Compound	Symmetry	Case	Functional	Volume per atom [A^3/atom]	experimental value
LiBeP	P4/nmm	+0.5% equibiaxial strain in (001)	r²SCAN	13.1	unstrained LiBeP (P4/nmm): volume 13.15 Å³/atom (diffraction)
HfSn3S8	P-4m2	under 4.5 GPa	r2SCAN+D3(BJ)	20.8	-